Calculated properties

- BaPdSn3 (I4mm, tetragonal): r2SCAN+rVV10 formation energy from the elements -0.71 eV per atom
- Ga2S3 (I-4m2): HSE06+D3 formation energy from the elements -0.70 eV per atom; vs experiment: Ga2S3 (Cc): formation enthalpy = -516 kJ/mol (298 K, thermochemical tables)
- SrNiSi2 (Cmcm, orthorhombic): DFT-r2SCAN formation energy from the elements -0.52 eV per atom
- CsSiHSe (P21/m): r2SCAN+rVV10 formation energy from the elements -0.70 eV per atom